DFT results

cubic Ni4 O8 Sn1 Ti1 (space group No. 216)
functional: rigid-ion Morse (force field)
remark: not the ground state
mean atomic volume: 11.0 Å³/atom

monoclinic ordered InP₀.₅As₀.₅ (space group No. 8), (001)-plane biaxial strain: +1.6%
functional: LDA
elastic strain energy: 5.313 meV per atom
mean in-plane stress (negative in compression): 2.007 GPa

anatase TiO2 (space group I41/amd), +0.8% biaxial strain in the (100) plane
functional: B3LYP
theoretical VBM–CBM gap: 3.82 eV
experiment: unstrained TiO2 (I41/amd): band gap = 3.31 eV (powder, diffuse reflectance)

Ge1 Pb1 S4 Sn1, 2D sheet
functional: GGA-PBE
theoretical VBM–CBM gap: 0.00 eV

rhombohedral ordered Sc₀.₅In₀.₅N (space group No. 166)
functional: PET-OMat-S (machine-learned potential)
mean atomic volume: 12.3 Å³/atom

KAs4O6I (space group P6/mmm), +1% biaxial strain in the (0001) plane
functional: GGA-PBE
mean atomic volume: 20.2 Å³/atom
experiment: unstrained KAs4O6I (P6/mmm): volume = 18.45 Å³/atom (diffraction)

orthorhombic Bi1 Hf2 K1 O6 (space group No. 25), pressure: 10 GPa
functional: GGA-PBEsol
longest center-to-vertex distance in the K coordination polyhedron: 3.482 Å
dilatation ΔV/V: -5.742 %

kesterite CZTS
functional: r²SCAN
mean atomic volume: 19.8 Å³/atom
experiment: volume = 20.02 Å³/atom (293 K, diffraction)

HfVN2 (space group P-6m2)
functional: PET-MAD-S 1.6 (machine-learned potential)
mean atomic volume: 10.0 Å³/atom

GeSi3C3Sn (space group P3m1)
functional: r2SCAN+rVV10
density of states within about 0.2 eV of the Fermi energy: 0.124 states/eV per atom

rhombohedral In2 N5 Y3 (space group No. 166)
functional: GGA-PBEsol
density: 6.917 g/cm3
mean distance to the closest neighbouring atom: 2.381 Å
unit-cell parameter a: 3.397 Å
unit-cell parameter c: 40.81 Å
average nearest-neighbor distance at the 6-coordinate Y site: 2.402 Å

tetragonal Ba3 Sn2 (space group No. 96)
functional: PET-MAD-S 1.6 (machine-learned potential)
mean atomic volume: 39.6 Å³/atom

GeBi2Sb2Te7 (space group P3m1)
functional: LDA
remark: doubtful: the gap is so narrow that the bands may be inverted
conduction-band effective mass: 0.11 m_0

tetragonal rutile tin dioxide
functional: rigid-ion Morse (force field)
mean atomic volume: 12.0 Å³/atom
experiment: volume = 11.91 Å³/atom (diffraction)

Pb2SnTiO6 (space group Pmm2), +1.6% biaxial strain in the (001) plane, other dimensions held
functional: GGA-PBE
mean distance to the closest neighbouring atom: 2.052 Å
min. Ti–1NN distance: 1.724 Å
longest center-to-vertex distance in the Ti coordination polyhedron: 1.724 Å

tetragonal lead titanate (space group No. 99)
functional: LDA
mean atomic volume: 12.1 Å³/atom
experiment: volume = 12.62 Å³/atom (298 K, diffraction)

monoclinic Ag1 P2 Sb1 Se6 (space group No. 5)
functional: PBEsol+D3
remark: doubtful: it includes the strain energy of another functional's geometry
enthalpy of formation: -0.10 eV per atom

delafossite silver indium oxide, (0001)-plane biaxial strain: -1%
functional: GGA-PBEsol
elastic strain energy: 1.951 meV per atom
mean in-plane stress (negative in compression): -2.017 GPa

tetragonal dimanganese antimonide (space group No. 129)
functional: GGA-PBE
remark: not the ground state
density of states within about 0.2 eV of the Fermi energy: 0.840 states/eV per atom
spin polarization near the Fermi level: -40.01 %
largest on-site spin moment: 3.475 μB
experiment: ordered moment = 3.87 μB (for Mn, the larger of two Mn sites' moments, by neutron diffraction)

η-AuSn₄ (space group No. 68)
functional: LDA
density of states within about 0.2 eV of the Fermi energy: 0.454 states/eV per atom

As1 Br1 Zr1, 2D sheet, uniaxially strained in-plane by +2.4%, normal to a shortest lattice vector, remaining dimensions unchanged
functional: LDA
mean distance to the closest neighbouring atom: 2.659 Å
distance between the outermost atomic planes: 3.179 Å
min. Zr–1NN distance: 2.575 Å
longest center-to-vertex distance in the Zr coordination polyhedron: 2.859 Å

cubic Al1 Au1 Li1 Pb1 (space group No. 216)
functional: WC
density of states within about 0.2 eV of the Fermi energy: 0.420 states/eV per atom
mean Fermi velocity ⟨vF⟩: 9.086 10⁵ m/s

tetragonal ordered BaHf₀.₅Zr₀.₅O₃ (space group No. 123), keeping the Pb₂HfZrO₆ lattice
functional: LAK
theoretical Eg (direct): 4.321 eV

cubic ordered Ba₀.₅Sr₀.₅TiO₃ (space group No. 225), under uniaxial strain of +3% in the [111] direction, other dimensions fixed
functional: GGA-PBE
theoretical VBM–CBM gap: 1.70 eV
experiment: Ba0.5Sr0.5TiO3 (alloy, Pm-3m): optical gap = 3.05 eV (film, spin-coated at 5500 rpm on Si, annealed at 850 C, Tauc plot from reflectance)